Simulation summary

compound & symmetry & system & experiment & theory & result \\
\hline
Fe$_{3}$Pd & P$\bar{6}$m2 & - & - & PET-OMat-S (machine-learned potential) & lowest zone-center optical phonon frequency (negative if imaginary) 105.7 1/cm \\
wurtzite beryllia & - & -1.6% [0001] uniaxial strain & unstrained BeO (wurtzite, P63mc): band gap 10.6 eV & GW (G0W0@LDA) & theoretical E$_{g}$ 10.8 eV \\
MoSSe & P$\bar{6}$m2 & - & - & PBE+D3(BJ) & V/N 18 Å³ per atom \\
ScGaAlN3 & Imm2 & - & - & RPBE & E$_{f}$ -1.0 eV per atom \\